RuNiGeSi(0 0 1) (P2₁/m), 19.4 Å thick layer by DFT (PBE) -> avg. NN distance rNN 2.361 angstrom, geometric slab thickness excluding atomic radii 18.41 angstrom, minimum distance between any two atoms 2.275 angstrom
Ni₂B(1 0 0) (I4/mcm), 7.5 Å thick layer by r2SCAN meta-GGA -> surface energy 2.95 J/m^2
HgZn₃S₄(0 1 0) (Cm), 7.9 Å thick layer by PBEsol+D3(BJ) -> electron affinity (EA) 3.75 eV
RhCo(112̄0) (P6̄m2), 5.3 Å thick layer by DFT (PBE) -> net magnetic moment μ 1.50 μ_B/atom
c-Si(0 0 1), 8.2-Å-thick slab passivated with hydrogen by r2SCAN meta-GGA -> valence band maximum below the vacuum level 5.32 eV
α-PbO2-type GeO2 (Pbcn), (100) surface, 6.5 Å film by DFT (PBE) (remark: doubtful: it includes the strain energy of another functional's geometry) -> surface energy 1.40 J/m^2
CuSe (P6₃/mmc) by DFT-LDA (remark: doubtful: it includes the strain energy of another functional's geometry) -> E_form -0.05 eV/atom [experiment: CuSe (α, P63/mmc): formation enthalpy -39.5 kJ/mol (298.15 K, direct synthesis calorimetry)]
SnGeO₄(0 1 0) (Cmmm), 9.8 Å thick layer by WC -> electron affinity (EA) 6.25 eV
VCoSi(1 1 0) (F4̄3m), 9.5 Å thick layer by r2SCAN meta-GGA (remark: doubtful: the gap is so narrow that the bands may be crossed or inverted) -> theoretical Eg (direct) 0.031 eV
rhombohedral LaAlO3 (R-3c) by DFT-LDA -> orientationally averaged electronic relative permittivity εr,∞ 4.742, zero-frequency electronic refractive index (directional average) 2.178, birefringence n∥ − n⊥ relative to the optic axis -0.015 [experiment: electronic permittivity 4.51 (perovskite, single crystal, FTIR reflectivity with factorized TO-LO fit), refractive index 2 (single crystal, at 611 nm)]
L12 PtNi₃ (Pm3̄m) by DFT (PBEsol) -> mean atomic volume 11.7 Å3/atom
Ba4ScSbTa2O12 (P4/mmm) by MACE-MPA-0 (machine-learned potential) -> E_form -2.94 eV/atom